DFT results

Calculations on HgZnSe2 (space group Pmc2_1) with PET-OMat-S (machine-learned potential) yield a compression modulus of 48 GPa.
With GGA-PBEsol, we obtain for FeTaO4 (space group F222) a maximum zone-centre phonon frequency ω_max of the modelled cell of 930.0 cm-1 and a maximum local spin moment of 3.622 Bohr magnetons. Experimentally, FeTaO4 (P42/mnm) has an ordered moment of 2.96 μB (for Fe, 77 K).
With PBEsol on HSE06 bands with spin–orbit coupling, we obtain for SiC (space group P-6m2) (at p = 3 GPa) an electron mobility averaged over all directions at room temperature of 254.2 cm² V⁻¹ s⁻¹, an electron mobility in the ab plane at room temperature of 324.1 cm² V⁻¹ s⁻¹, an electron mobility μe in the c direction at room temperature of 114.3 cm² V⁻¹ s⁻¹, a directionally averaged hole mobility at room temperature of 81.72 cm² V⁻¹ s⁻¹, a hole mobility within the (001) plane at room temperature of 94.10 cm² V⁻¹ s⁻¹ and a c-axis hole mobility at room temperature of 56.94 cm² V⁻¹ s⁻¹. In experiments on SiC (4H) at ambient pressure, the electron mobility is 1000 cm²/(V s) (bulk mobility, upper value). In experiments on SiC (4H, P63mc) at ambient pressure, the electron mobility is 1000 cm²/(V s) (in the basal plane), the electron mobility is 0.1 m²/(V s), or 1000 cm²/(V s) (along c), the hole mobility is 120 cm²/(V s) (in the basal plane, 298 K) and the hole mobility is 120 cm²/(V s) (along c, 298 K). In experiments on SiC (phase not stated) at ambient pressure, the hole mobility is 40 cm²/(V s) (300 K, drift mobility, highest value obtained).
Calculations on BaMg2PtAu (space group I4mm) with HSE (remark: without LO-TO splitting) yield a maximum zone-center phonon frequency (no LO-TO splitting) of 262 cm-1.
Calculations on Ca3In2Ga (space group Cmmm) with BEEF-vdW yield a V/N of 28.3 Å3/atom.
With PET-OMAD-S (machine-learned potential), we obtain for CsRbGa2S4 (space group C2) a compression modulus of 15 GPa.
Calculations on BiSb3S4Se2 (space group Cm) with PET-OMat-S+D3(BJ) (machine-learned potential) yield a compression modulus of 34 GPa.
Calculations on Ta2Ni (space group Fmmm) with r²SCAN yield a density of 15.12 g/cc, a nearest-neighbor distance averaged over all atoms of 2.612 Å, a lattice parameter along the a axis of 3.646 Å, a unit-cell edge length b of 4.190 Å, a lattice parameter c of 12.10 Å and an avg. NN distance at the Ni site (12 neighbors) of 2.733 Å.
With r²SCAN, we obtain for In2Al2PSbAs2 (space group Pm) a lowest zone-center optical phonon frequency (negative if imaginary) of 57.83 cm-1.
Calculations on Zr2Co2Ag (space group Immm) (under biaxial strain of +1.5% in the (001) plane, other dimensions fixed) with AM05 yield a N(E) within ~0.2 eV of EF of 0.876 states/eV per atom, a DOS spin polarization near EF of -4.69 % and a maximum local spin moment of 0.416 Bohr magnetons.
Calculations on BaGaH5 (space group F-43m) with GGA-PBEsol (remark: without LO-TO splitting) yield a maximum zone-center phonon frequency (no LO-TO splitting) of 1755 cm-1.
With r²SCAN, we obtain for SrCuAg (space group P-6m2) a calculated energy gap of 0.00 eV.
Calculations on CaMgAu2Si (space group I-4m2) with MACE-MPA-0 (machine-learned potential) yield a lowest zone-center optical phonon frequency (negative if imaginary) of 50.78 cm-1.
Calculations on Ta8Ir (space group I4/mmm) with SevenNet-l3i5 (machine-learned potential) yield a lowest zone-center optical phonon frequency (negative if imaginary) of 60.60 cm-1.
With r2SCAN+SOC, we obtain for Ag6InSn (space group P-6m2) a N(E) within ~0.2 eV of EF of 0.291 states/eV per atom.
With r2SCAN+rVV10, we obtain for MoBr6 (space group R-3) (at p = 2 GPa) (remark: without LO-TO splitting) a maximum zone-center phonon frequency (no LO-TO splitting) of 241 cm-1.
With PBE0-1/3, we obtain for GaAl3N4 (space group R3m) (constrained to the InAl3N4 lattice) a calculated energy gap of 5.12 eV. When Al0.75Ga0.25N (alloy, wurtzite, P63mc) is measured, the band gap is 5.25 eV (film, 300 K, deep-UV photoluminescence).
Calculations on LaZnGa2 (space group P4/mmm) with r2SCAN+SOC yield a calculated energy gap of 0.00 eV.
With PET-OMat-S (machine-learned potential), we obtain for GaAl3As3Sb (space group Cm) (remark: without LO-TO splitting) a maximum zone-center phonon frequency (no LO-TO splitting) of 348 cm-1.
With optB88-vdW, we obtain for Ta2Si3C4Ge (space group I-4m2) (-1.5% biaxial strain in the (110) plane) a N(E) within ~0.2 eV of EF of 0.547 states/eV per atom.
Calculations on cubic antiperovskite Sr3SiO (space group Pm-3m) with PBEsol+D3(BJ) yield a calculated energy gap of 0.00 eV. Experiment gives Sr3SiO (Pnma) a band gap of 0.84 eV (powder, diffuse reflectance).
With HSE, we obtain for LaMn2Sb2 (space group P-3m1) a calculated energy gap of 0.00 eV.
Calculations on HfZrV10 (space group C2/m) with GGA-PBEsol yield a N(E) within ~0.4 eV of EF of 1.615 states/eV per atom.
Calculations on VPt (space group Pm-3m) with HSE yield a V/N of 15.4 Å3/atom. As measured, VPt (P4/mmm) has a volume of 14.08 Å³/atom (diffraction).